HSE06 run on HgBeS2 (space group No. 160), Ga replacing Hg (Ga_Hg), 1 out of 13 finished: calculated width of the largest electronic gap close to EF = 1.790 eV, calculated energy gap between occupied and unoccupied states = 0.000 eV
HISS run on In2Ba2O5 (space group No. 12), Pb replacing In (Pb_In), 1 out of 8 finished: calculated width of the largest electronic gap close to EF = 1.448 eV, calculated energy gap between occupied and unoccupied states = 1.200 eV, total magnetization of the cell = 1 μ_B, largest local magnetic moment (spin contribution) = 0.272 μ_B; vs experiment: In2Ba2O5 (Ima2): optical gap 2.94 eV (at an unstated temperature, by diffuse reflectance spectroscopy, on a polycrystal)
HSE06 run on Cd3Mg3S5Se (space group No. 6), Al replacing Mg (Al_Mg) (site 3 of 3), 1 out of 6 finished: calculated width of the largest electronic gap close to EF = 2.102 eV, calculated energy gap between occupied and unoccupied states = 0.000 eV
HSE06 run on ZnCdMg4S6 (space group No. 10), Ag replacing Cd (Ag_Cd), 1 out of 4 finished: calculated width of the largest electronic gap close to EF = 1.347 eV, calculated energy gap between occupied and unoccupied states = 0.608 eV, total magnetization of the cell = 1 μ_B, largest local magnetic moment (spin contribution) = 0.267 μ_B